Benchmark for zircon-type HoVO4

### Bulk modulus
| source | value | notes |
|---|---|---|
| expt. | 143 GPa | powder, high-pressure X-ray diffraction in argon |
| AM05 | 138 GPa | calculated |
| optB86b-vdW | 142 GPa | calculated |
| RPA, on the r²SCAN structure | 144 GPa | calculated |
| PBE0 | 144 GPa | calculated |
| r²SCAN0 | 155 GPa | calculated |
| PBEsol | 145 GPa | calculated |
| revPBE | 121 GPa | calculated |
| LDA | 160 GPa | calculated |
| revTPSS | 137 GPa | calculated |
| PBE+D3 | 139 GPa | calculated |
| r²SCAN+rVV10 | 153 GPa | calculated |
| PBE | 131 GPa | calculated |
| r2SCAN | 148 GPa | calculated |
| HSE06 | 143 GPa | calculated |

### Static dielectric constant
| source | value | notes |
|---|---|---|
| expt. | 13.3 | polycrystal, microwave dielectric measurement |
| r2SCAN | 11 | calculated |

### Lattice constant c
| source | value | notes |
|---|---|---|
| expt. | 6.25 Å | diffraction |
| expt. | 6.289 Å | zircon, powder XRD |
| PBE+U | 6.299 Å | calculated |
| LDA | 6.153 Å | calculated |
| PBEsol | 6.216 Å | calculated |
| HSE06 | 6.235 Å | calculated |
| PBE0 | 6.235 Å | calculated |
| r²SCAN+D4 | 6.241 Å | calculated |
| PBE | 6.288 Å | calculated |
| optB86b-vdW | 6.262 Å | calculated |
| vdW-DF2 | 6.424 Å | calculated |
| revPBE+D3 | 6.281 Å | calculated |
| r2SCAN | 6.25 Å | calculated |
| revTPSS | 6.258 Å | calculated |
| AM05 | 6.215 Å | calculated |
| rev-vdW-DF2 | 6.267 Å | calculated |